Simulation summary

Task: estimate the DFT (r2SCAN) result for TiTeSe (space group P21/m).
Answer: solar-weighted absorptance of a planar surface 58 % and visible light transmission (VLT) at 200 nm film thickness 0.0 %

Q: What does DFT (r2SCAN) give for D022 tantalum trialuminide?
A: The solar-weighted absorptance of a planar surface is 48 %, the localized surface plasmon resonance quality factor −ε_1/ε_2 at 633 nm is 0.00, the R at 633 nm is 54 % and the light transmittance τ_v for a 10-nm-thick layer is 15 %.

Task: estimate the DFT (PBEsol) result for calcium nickel arsenide (CaNiAs) (space group P6_3/mmc).
Answer: average volume per atom 18.9 Å³/atom

Task: estimate the DFT (r2SCAN) result for LaBi3O4S2 (space group Pc).
Answer: average volume per atom 18.5 Å³/atom

Q: What does DFT (r2SCAN) give for the Sc-Ni-Al compound ScNiAl4 (space group Cmcm)?
A: The phonon-limited resistivity at 300 K along the most conductive direction (r2SCAN) is 11.15 μΩ cm, the resistivity anisotropy ρ_max/ρ_min (r2SCAN) is 4.19, the Ziman resistivity ρ_e-ph at T = 77 K is 2.10 μΩ cm, the r2SCAN relative temperature coefficient of the electron-phonon resistivity, d(ln ρ)/dT, at 300 K is 0.385 % per K, the τ_Drude (300 K, r2SCAN) is 15.2 fs and the r2SCAN plasma frequency is 4.28 eV.

Task: estimate the r2SCAN+D3 result for BiTaO4 (bismuth tantalate) (space group Cmc2_1).
Answer: mass density 9.20 g/cm³ and decomposition energy ΔE_d (compound minus competing phases) 20 meV/atom
Experiment gives BiTaO4 (phase not stated) a density of 9.149 g/cm³ (from XRD lattice parameters).

Q: What does r2SCAN+rVV10 with independent particles and r2SCAN+rVV10's gap, at long wavelengths give for magnesium mercury telluride (Mg2HgTe3) (space group P3m1)?
A: The IPA birefringence Δn(0) in the static limit is 0.122 and the independent-particle refractive index in the long-wavelength limit is 2.72.

Q: What does r2SCAN+rVV10, for the best-conducting or the mean polarisation give for Nb4C2SCl2 (space group R3m) (wavelength: 1240, thickness: 10)?
A: The lowest plasmon energy (best-conducting or mean polarization) is 2.77 eV.

Task: estimate the DFT (r2SCAN) result for rhenium hydride (Re3H) (space group P6_322).
Answer: mass density 20.29 g/cm³, decomposition energy ΔE_d (compound minus competing phases) 20 meV/atom, E_coh per atom 6.22 eV per atom and total density of states (TDOS) at E_F 0.40 per eV per atom

Task: estimate the DFT (r2SCAN) result for kyawthuite (BiSbO4) (space group C2/c).
Answer: ω_max(Γ) without LO-TO splitting 774 1/cm, phonon frequency ω of the strongest Raman-active mode with 700 < ω < 1400 cm⁻¹ 774 1/cm, differential Raman cross-section per unit volume of the most intense peak between 700 and 1400 cm⁻¹ 17.2 10⁻⁹ per cm and steradian, Raman efficiency summed over all non-longitudinal modes between 700 and 1400 cm⁻¹ 27.9 10⁻⁹ per cm and steradian and area of the dominant Raman band in the 700–1400 cm⁻¹ window normalised to the whole-spectrum area 1 %
As measured, it has a highest zone-centre phonon of 783 cm⁻¹ (powder, Raman).

Q: What does DFT (r2SCAN) give for ThB2P2O10 (space group P2/c) (no spin)?
A: The average volume per atom is 13.9 Å³/atom.

Q: What does DFT (r2SCAN) give for Si3P2 (space group P2_1/m)?
A: The ε_elec from r2SCAN is 9.40.

Task: estimate the DFT (r2SCAN) result for Zn2GeO4 (zinc germanate) (space group I-42m).
Answer: total magnetic moment per atom 0.00 Bohr magnetons per atom

Task: estimate the G₀W₀@r2SCAN (with r2SCAN's spin-orbit coupling added) result for Tl2Mo2O7 (space group P-1).
Answer: calculated min. direct gap (G0W0, incl. SOC) 4.32 eV and calculated minimum direct gap minus fundamental gap from G0W0 with spin-orbit coupling 0.06 eV

Q: What does DFT (r2SCAN) give for calcium magnesium gallium nitride (Ca2MgGa2N4) (space group Cm)?
A: The total magnetic moment per atom is 0.00 Bohr magnetons per atom.

Q: What does r2SCAN+rVV10 give for GeBrF (space group P2_1/c)?
A: The calculated band-gap energy is 3.65 eV.

Q: What does r2SCAN, of the electrons alone give for LuSeF (space group Pmmn)?
A: The Δn is 0.664 and the refr. index is 2.074.

Task: estimate the r2SCAN+rVV10 result for CsAgHfS3 (space group Cmcm) (remark: without LO-TO splitting).
Answer: highest optical phonon frequency at Γ 327 1/cm

Q: What does DFT (r2SCAN) give for lutetium hafnium carbide (LuHfC2) (space group R-3m)?
A: The mass density is 11.70 g/cm³, the decomposition energy ΔE_d (compound minus competing phases) is 109 meV/atom, the E_coh per atom is 7.17 eV per atom and the total density of states (TDOS) at E_F is 0.42 per eV per atom.

Q: What does r2SCAN, from the optical spectrum give for NbPdZn2 (space group Fm-3m) (wavelength: 633, thickness: 10)?
A: The free-carrier plasma frequency ω_p is 3.53 eV.

Task: estimate the r2SCAN+rVV10 result for SrCaGa6 (space group Pmm2).
Answer: calculated band-gap energy 0.00 eV

Task: estimate the r2SCAN+rVV10 result for ZrSiTe (zirconium silicon telluride) (space group P-6m2).
Answer: average volume per atom 24.9 Å³/atom
As measured, ZrSiTe (P4/nmm) has a volume of 21.66 Å³/atom (295 K, diffraction).

Q: What does DFT-LDA give for rhenium iridium boride (ReIr3B2) (space group I4/mmm)?
A: The TDDFT absorption depth at 30.4 nm is 17.2 nm, the TDDFT absorption depth at 58.4 nm is 4.8 nm, the TDDFT reflectance at 30.4 nm is 1.45 % and the TDDFT reflectance at 58.4 nm is 38.2 %.

Q: What does DFT (r2SCAN) give for strontium gallium arsenide (SrGa4As4) (space group P-3m1)?
A: The average volume per atom is 23.8 Å³/atom.